Computed values

ZrPtS2Se2, sheet, +3% uniaxial strain along a shortest lattice vector
functional: GFN1-xTB (tight binding)
remark: doubtful
electron effective mass: 0.64 electron masses

berlinite (aluminium orthophosphate)
functional: CHGNet 0.3.0 (machine-learned potential)
volume: 13.9 Å³ per atom
experimental value: volume = 12.88 Å³/atom (298 K, diffraction)

Cd2ZnTe3 in Imm2, -3% biaxial strain in the (010) plane
functional: DFT (PBEsol)
lowest optical phonon at the zone centre (negative if imaginary): 30.85 cm⁻¹

Ga5P4As in I-4m2
functional: PET-OMAD-S (machine-learned potential)
bulk modulus: 75 GPa

Mg2CuGeO4 in Cm
functional: rev-vdW-DF2
formation energy: -1.87 eV per atom

γ-trisilicon tetranitride
functional: GLLB-SC
electron effective mass: 0.41 electron masses
experimental value: Si3N4 (amorphous): electron mass = 0.5 m_e (film, approximate value)

Cd5Hg2SeTe6 in Imm2
functional: Stillinger-Weber (force field)
remark: without LO-TO splitting
highest zone-center phonon: 232 cm⁻¹

MnFeAl2 in P4/mmm, -1.5% uniaxial strain along [100]
functional: PET-OMat-S (machine-learned potential)
energy relative to the unstrained cell: 1.491 meV/atom
uniaxial stress, positive in tension: -2.563 GPa